Calculated properties

MgZn2O3 (space group P3m1, #156) | HSE06 | calculated Eg 2.81 eV; vs measured: MgZn2O3 (alloy, P63mc): band gap 3.99 eV (film, optical transmission)
ZnMn2TiO6 (space group R3), +0.75% biaxial strain in the (0001) plane | revPBE0 | calculated Eg 3.40 eV
Ni5LiP (space group P4/mmm, #123) | HSE06 | calculated Eg 0.00 eV
GdCu2 (space group Imma), +3% biaxial strain in the (001) plane, other dimensions held | HSEsol | calculated Eg 0.00 eV
KNCO (space group R3m, #160) | DD-RSH-CAM | calculated Eg 8.99 eV
InGeS3 (space group C2/m, #12), at 1.5 GPa | HSE06+D3(BJ) | calculated Eg 1.47 eV
ordered In0.5Ga0.5P (space group P3m1, #156) | vdW-DF-cx | calculated Eg 0.53 eV; vs measured: In0.5Ga0.5P (phase not stated): band gap 1.83 eV (p-type)
NpH2 (space group Fm-3m) | r²SCAN+SOC (remark: not the ground state) | calculated Eg 0.00 eV
TaW2AlC2 (space group P6_3/mmc, #194) | HSE06 | calculated Eg 0.00 eV
Cu4Sb4Se3STe4 (space group Pm), -3% biaxial strain in the (001) plane, other dimensions held | optB88-vdW | calculated Eg 0.48 eV
PtTi4Al5 (space group P4/m, #83) | PBEsol | calculated Eg 0.00 eV
Cs2Sc2Bi2S (space group I4/mmm, #139) | SOGGA | calculated Eg 0.00 eV